Al1 N1 by PBEsol0 → calculated E_g 6.18 eV [experimental value: band gap = 6.2 eV (2H, direct)]
Cl1 N1 Zn2 (space group P3m1, #156), +1% biaxial strain in the (0001) plane by PBE (remark: doubtful: the gap is so narrow that the bands may be crossed or inverted) → calculated E_g 0.02 eV [experimental value: unstrained Cl1 N1 Zn2 (Pna21): band gap = 3.21 eV]
rock-salt NaH by HSE06@PBE → calculated E_g 4.85 eV
Cr1 Cs1 Li1 O4 (space group F-43m, #216) by GW (G0W0 from PBE) → calculated E_g 5.80 eV
Pd3 Pt1 Si4 (space group R3, #146), on the lattice of PtNi3Si4 by PBEsol → calculated E_g 0.00 eV
2H-WTe2 (space group P63/mmc, #194) by GW (G0W0 from LDA) → calculated E_g 1.11 eV [experimental value: WTe2 (1T', 6-layer polytype): band gap = 0.06 eV (quantum spin Hall monolayer on bilayer graphene/6H-SiC, scanning tunneling spectroscopy)]
orthorhombic ZnGeN2, +4.5% biaxial strain in the (001) plane, other dimensions held by r2SCAN → calculated E_g 1.64 eV [experimental value: unstrained ZnGeN2 (Pna21): band gap = 3.2 eV]
K5NaSe3 (space group P-62m) by PBE+SOC → calculated E_g 1.14 eV
Co1 Mn1 Ni3 Pt3 (space group P-4m2, #115) by PBE → calculated E_g 0.00 eV
Pb2SeSO6 (space group Pm) by HSE06@PBE → calculated E_g 4.13 eV
O6 Pb1 Sr1 Ti2 (space group P4mm, #99) by HSE06 → calculated E_g 3.32 eV [experimental value: Pb0.5Sr0.5TiO3 (alloy): optical gap = 3.55 eV (film)]
O2 Sn1 (space group C2221, #20) by r2SCAN → calculated E_g 2.78 eV [experimental value: O2 Sn1 (P42/mnm): band gap = 3.7 eV (n-type)]
ordered Hf0.75Zr0.25Se2 (space group P2/m, #10), +1.5% biaxial strain in the (100) plane by mBJ → calculated E_g 0.81 eV
O4 Pb1 Sn3, 2D form, -0.8% uniaxial strain in its plane, at right angles to a shortest lattice vector by HSE06@PBE → calculated E_g 3.64 eV
Li3Bi (space group P63/mmc), +2.4% uniaxial strain along [11-20] by LDA → calculated E_g 0.31 eV [experimental value: unstrained Li3Bi (Fm-3m): band gap = 0.7 eV (thermal gap)]
ordered InP0.5As0.5 (space group Pmm2, #25) by HSE06 → calculated E_g 0.94 eV
I4 Zr1 (space group P2/c, #13), at 6 GPa by r2SCAN+D3(BJ) → calculated E_g 1.26 eV
Mg1 O6 Zn5 (space group P3m1, #156), -1% biaxial strain in the (0001) plane by HSE06@PBE → calculated E_g 2.80 eV
Ba1 Mg1 Mo1 O8 W1 (space group I-4, #82) by HSE06 → calculated E_g 4.65 eV
ordered Hf0.5Zr0.5O2 (space group P-4m2, #115), +1.6% biaxial strain in the (001) plane by GW (G0W0 from LDA) → calculated E_g 5.78 eV
Sn3SiGe2O12 (space group P2) by r2SCAN → calculated E_g 2.83 eV
Li2 Nb1 O6 Ta1 (space group C2, #5) by r2SCAN → calculated E_g 4.20 eV
Br3 Cs1 Pb1 (space group Amm2, #38) by HSE06@PBE → calculated E_g 2.24 eV
Cs2 F1 I1 (space group R-3m, #166), at 4.5 GPa by PBE0@PBE → calculated E_g 5.37 eV